First-principles data

w-BN (space group P63mc) by DFT (PBEsol) (remark: without LO-TO splitting) → ω_max(Γ) 1119 1/cm [lab value: BN (hexagonal, AA' stacking, P63/mmc): highest zone-centre phonon 1367 cm⁻¹ (infrared spectroscopy)]
MgCdSn2O6 (space group R3), at 8 GPa by DFT (PBE) (remark: without LO-TO splitting) → ω_max(Γ) 635 1/cm
HfSiC2 (space group R3m), +1% uniaxial strain along [1-100] by r2SCAN meta-GGA → calculated energy band gap 1.52 eV
Pb3Se2Te (space group #164), (0001) plane strained biaxially by -0.75% by DFT (PBEsol) → minimum optical phonon frequency ω_min at the Γ point (imaginary modes negative) 45.40 1/cm
ZnSiO3 (space group #72), (001) plane strained biaxially by -2.25% by PET-OMAD-S (machine-learned potential) → strain energy 1.392 meV atom⁻¹, mean in-plane stress σ_∥ (positive = tensile) -0.681 GPa
ordered NiGe0.25Si0.75 (space group #146), under biaxial strain of +3% in the (0001) plane, other dimensions fixed by DFT (PBEsol) → mean NN distance 2.391 Å, shortest Si nearest-neighbour distance 2.380 Å, longest Si bond length in the first coordination shell 2.869 Å
griceite (LiF), +1.6% strain along [001], no Poisson relaxation by DFT (PBEsol) → calculated E_g^dir 8.973 eV [lab value: unstrained LiF (Fm-3m): band gap 13.7 eV (single crystal, direct)]
ZnY2SnS6 (space group #187) by DFT (PBE) → E_form -1.13 eV/atom
vacancy-ordered double perovskite Rb2PtI6, (001) plane strained biaxially by -3% by DFT (PBEsol) (remark: doubtful: the smearing may have much effect on the result) → minimum optical phonon frequency ω_min at the Γ point (imaginary modes negative) -28.74 1/cm
CrAsO4 (space group #82), constrained to the AlAsO4 lattice by DFT (PBE) → net magnetic moment μ 0.50 μB per atom
ordered Mg0.5Zn0.5O (space group #166), under biaxial strain of +2% in the (0001) plane, other dimensions fixed by DFT (PBEsol) → mean NN distance 2.142 Å, shortest Mg nearest-neighbour distance 2.135 Å, longest Mg bond length in the first coordination shell 2.135 Å
ordered Ge0.3Si0.7 (space group #160), (0001) plane strained biaxially by -1% by DFT (PBEsol) → a-axis lattice constant 3.850 Å, c 47.81 Å, mass density 3.364 g/cm³, mean NN distance 2.362 Å, shortest Ge nearest-neighbour distance 2.370 Å, longest Ge bond length in the first coordination shell 2.444 Å